DFT results

Within r²SCAN, Pb5SnSe6 (space group P2/m) is found to have a length of lattice vector a of 7.538 Å, a lattice parameter b of 4.351 Å, a unit cell dimension c of 10.66 Å, a calculated density of 7.736 g/cm³, a mean distance to the closest neighbouring atom of 3.062 Å and a β angle of the conventional unit cell of 90.02 degrees.
Within r²SCAN, Ba2BiNbO6 (space group Amm2) (at 7.5 GPa) (remark: doubtful: the k-mesh, or the interpolation on it, may be too coarse) is found to have a length of lattice vector a of 8.261 Å, a lattice parameter b of 6.047 Å, a unit cell dimension c of 6.090 Å, a calculated density of 7.342 g/cm³, a mean distance to the closest neighbouring atom of 2.142 Å and a minimum first-shell distance around O of 1.896 Å.
WMoSe<sub>2</sub>Te<sub>2</sub> (space group Pm) was studied in rev-vdW-DF2, where its length of lattice vector a equals 6.079 Å, its lattice parameter b equals 3.400 Å, its unit cell dimension c equals 13.60 Å, its calculated density equals 8.189 g/cm³, its mean distance to the closest neighbouring atom equals 2.643 Å and its β angle of the conventional unit cell equals 91.38 degrees.
NbTaCSi (space group R3m) (at a pressure of 2.5 GPa) was studied in r²SCAN, where its length of lattice vector a equals 3.156 Å, its unit cell dimension c equals 19.42 Å, its calculated density equals 9.339 g/cm³, its mean distance to the closest neighbouring atom equals 2.311 Å, its minimum first-shell distance around Nb equals 2.183 Å and its maximum first-shell Nb–neighbour separation r<sub>max</sub> equals 2.183 Å.
Ag<sub>5</sub>CuGaSn (space group Pmm2) (at a pressure of 2.5 GPa) was studied in PBE, where its length of lattice vector a equals 4.642 Å, its lattice parameter b equals 5.895 Å, its unit cell dimension c equals 5.040 Å, its calculated density equals 9.526 g/cm³, its mean distance to the closest neighbouring atom equals 2.818 Å and its minimum first-shell distance around Ag equals 2.785 Å.
GeSiN<sub>2</sub>O (space group Cm) (biaxially strained by +1.5% in the (001) plane) was studied in PBE, where its length of lattice vector a equals 5.773 Å, its lattice parameter b equals 9.337 Å, its unit cell dimension c equals 5.026 Å, its calculated density equals 3.549 g/cm³, its mean distance to the closest neighbouring atom equals 1.738 Å and its minimum first-shell distance around Si equals 1.667 Å.
HfNb<sub>2</sub>CN<sub>2</sub> (space group P3m1) (biaxially strained by -1.5% in the (0001) plane) was studied in LDA, where its length of lattice vector a equals 3.083 Å, its unit cell dimension c equals 7.771 Å, its calculated density equals 10.50 g/cm³, its mean distance to the closest neighbouring atom equals 2.189 Å, its minimum first-shell distance around C equals 2.182 Å and its maximum first-shell C–neighbour separation r<sub>max</sub> equals 2.221 Å.
AlBP2 (space group R3m) (at 4.5 GPa) was studied in PBEsol, where its length of lattice vector a equals 3.452 Å, its unit cell dimension c equals 17.70 Å, its calculated density equals 2.720 g/cm³, its mean distance to the closest neighbouring atom equals 2.054 Å and its average nearest-neighbor distance at the 4-coordinate Al site equals 2.266 Å.
BaNi<sub>2</sub>As<sub>2</sub> (space group C2/m) was studied in PBE, where its length of lattice vector a equals 12.45 Å, its lattice parameter b equals 4.169 Å, its unit cell dimension c equals 4.183 Å, its calculated density equals 6.553 g/cm³, its mean distance to the closest neighbouring atom equals 2.571 Å and its β angle of the conventional unit cell equals 109.2 degrees.
Bi<sub>2</sub>NbS<sub>3</sub> (space group P-3m1) (at a pressure of 1 GPa) was studied in LDA, where its length of lattice vector a equals 4.277 Å, its unit cell dimension c equals 7.871 Å, its calculated density equals 8.082 g/cm³, its mean distance to the closest neighbouring atom equals 2.758 Å and its average nearest-neighbor distance at the 6-coordinate Nb site equals 2.563 Å.
Within PBE, ordered Cd<sub>0.5</sub>Hg<sub>0.5</sub>Se (space group Pmn2<sub>1</sub>) is found to have a length of lattice vector a of 4.405 Å, a lattice parameter b of 7.621 Å, a unit cell dimension c of 7.207 Å, a calculated density of 6.464 g/cm³ and a mean distance to the closest neighbouring atom of 2.692 Å.
ordered W<sub>0.4</sub>Mo<sub>0.6</sub> (space group C2/m) (+1% [001] uniaxial strain) was studied in r²SCAN, where its length of lattice vector a equals 13.00 Å, its lattice parameter b equals 4.455 Å, its unit cell dimension c equals 2.769 Å, its calculated density equals 13.72 g/cm³, its mean distance to the closest neighbouring atom equals 2.732 Å and its minimum first-shell distance around Mo equals 2.731 Å.
Within PBE, Al<sub>7</sub>PAs<sub>6</sub> (space group Imm2) (biaxially strained by +1% in the (001) plane) is found to have a length of lattice vector a of 4.075 Å, a lattice parameter b of 28.52 Å, a unit cell dimension c of 5.643 Å, a calculated density of 3.390 g/cm³, a mean distance to the closest neighbouring atom of 2.464 Å and a minimum first-shell distance around As of 2.483 Å.
As measured, unstrained ZrPdSn (AgAsMg type, F-43m) has a density of 8.32 g/cm³ (powder, X-ray density). As measured, unstrained ZrPdSn (F-43m) has a = 6.321 Å (diffraction). half-Heusler ZrPdSn (biaxially strained by -0.75% in the (111) plane) was studied in PBE, where its length of lattice vector a equals 6.371 Å, its calculated density equals 8.125 g/cm³, its mean distance to the closest neighbouring atom equals 2.753 Å, its minimum first-shell distance around Sn equals 2.754 Å, its maximum first-shell Sn–neighbour separation r<sub>max</sub> equals 2.773 Å and its out-of-plane strain normal to (111) equals 0.576 %.
Na<sub>5</sub>Cr<sub>2</sub>F<sub>13</sub> (space group C2/m) was studied in PBE+U, where its length of lattice vector a equals 11.30 Å, its lattice parameter b equals 5.436 Å, its unit cell dimension c equals 8.300 Å and its β angle of the conventional unit cell equals 96.80 degrees.
W4S3Se5 (space group P3m1) (-1% biaxial strain in the (0001) plane) was studied in r2SCAN+D3(BJ), where its length of lattice vector a equals 3.215 Å, its unit cell dimension c equals 25.76 Å, its calculated density equals 8.830 g/cm³, its mean distance to the closest neighbouring atom equals 2.473 Å, its minimum first-shell distance around S equals 2.408 Å and its maximum first-shell S–neighbour separation r<sub>max</sub> equals 2.416 Å.
Within PBEsol, PbAsO<sub>3</sub> (space group Fm-3m) is found to have a length of lattice vector a of 7.912 Å, a calculated density of 8.854 g/cm³ and a mean distance to the closest neighbouring atom of 2.082 Å.
In experiments on unstrained GaSb (F-43m), the density is 5.6 g/cm³ (solid at its melting point). Within PBEsol, 2H-GaSb (-0.5% [11-20] uniaxial strain) is found to have a length of lattice vector a of 4.307 Å, a unit cell dimension c of 7.104 Å, a calculated density of 5.590 g/cm³, a mean distance to the closest neighbouring atom of 2.639 Å, a minimum first-shell distance around Ga of 2.639 Å and a maximum first-shell Ga–neighbour separation r<sub>max</sub> of 2.654 Å.
Within PBEsol, BaTiNi<sub>2</sub>Sb<sub>2</sub> (space group R3m) (+2% [0001] uniaxial strain) is found to have a length of lattice vector a of 4.237 Å, a unit cell dimension c of 25.65 Å, a calculated density of 6.821 g/cm³, a mean distance to the closest neighbouring atom of 2.564 Å, a minimum first-shell distance around Ni of 2.277 Å and a maximum first-shell Ni–neighbour separation r<sub>max</sub> of 2.602 Å.
Within LDA, LiBS<sub>2</sub> (space group P3m1) (+1% [0001] uniaxial strain) is found to have a length of lattice vector a of 3.284 Å, a unit cell dimension c of 6.188 Å, a calculated density of 2.353 g/cm³, a mean distance to the closest neighbouring atom of 1.949 Å, a minimum first-shell distance around B of 1.756 Å and a maximum first-shell B–neighbour separation r<sub>max</sub> of 1.756 Å.
As measured, Cu (fcc, Fm-3m) has a density of 8.9 g/cm³. hcp Cu (hexagonal close-packed starting structure) was studied in PBE, where its length of lattice vector a equals 2.577 Å, its unit cell dimension c equals 4.206 Å, its calculated density equals 8.723 g/cm³, its mean distance to the closest neighbouring atom equals 2.576 Å and its d<sub>min</sub>(Cu–any atom) equals 2.576 Å.
Within PBEsol, Co<sub>3</sub>Mn<sub>2</sub>S<sub>2</sub> (space group R-3m) is found to have a length of lattice vector a of 5.024 Å, a unit cell dimension c of 11.94 Å, a calculated density of 6.696 g/cm³, a mean distance to the closest neighbouring atom of 2.214 Å, a minimum first-shell distance around Mn of 2.432 Å and a maximum first-shell Mn–neighbour separation r<sub>max</sub> of 2.512 Å.
Within PBE, Cd<sub>5</sub>ZnS<sub>5</sub>Se (space group P3m1) is found to have a length of lattice vector a of 4.161 Å, a unit cell dimension c of 20.51 Å, a calculated density of 4.679 g/cm³, a mean distance to the closest neighbouring atom of 2.539 Å, a minimum first-shell distance around Zn of 2.484 Å and a maximum first-shell Zn–neighbour separation r<sub>max</sub> of 2.487 Å.
Within PBE, TiNbO<sub>4</sub> (space group Pca2<sub>1</sub>) (biaxially strained by -3.6% in the (100) plane) is found to have a length of lattice vector a of 9.821 Å, a lattice parameter b of 5.136 Å, a unit cell dimension c of 5.423 Å, a calculated density of 4.972 g/cm³, a mean distance to the closest neighbouring atom of 1.936 Å and a minimum first-shell distance around Ti of 1.910 Å.